Computed values

Q: What does r2SCAN give for 3R-CuInO2?
A: The minimum optical phonon frequency ω_min at the Γ point (imaginary modes negative) is 121.9 1/cm.

Task: estimate the r2SCAN result for cubic Ti6AgIn (Pm-3, #200) (under 1.5 GPa pressure).
Answer: unit-cell parameter a 5.152 Å, ρ 6.192 g/cc, mean NN distance 2.615 Å and average Ag-site bond length (12 nearest neighbors) 2.869 Å

As measured, CdO (Fm-3m) at ambient pressure has a volume of 12.94 Å³/atom (diffraction).
Task: estimate the HSE06 result for cubic CdO (Pm-3m, #221) (under 6 GPa pressure).
Answer: volume 11.7 A^3/atom

Q: What does vdW-DF2 give for tetragonal VRe8 (I4/mmm, #139)?
A: The enthalpy of formation is 0.10 eV atom⁻¹.

Task: estimate the PBEsol result for monoclinic InGeSb (Cm, #8).
Answer: d_avg (Ge site to first-shell neighbours) 3.097 Å

Task: estimate the r2SCAN result for Mg4TaNbO9 (P3c1).
Answer: unit-cell parameter a 5.151 Å, c 14.01 Å, ρ 5.314 g/cc and mean NN distance 1.962 Å

Task: estimate the r2SCAN result for cubic Sc4PbTe3 (Pm-3m, #221).
Answer: volume 25.8 A^3/atom

Task: estimate the HSE06 result for cubic Au4GeSb3 (Pm-3m, #221).
Answer: enthalpy of formation 0.06 eV atom⁻¹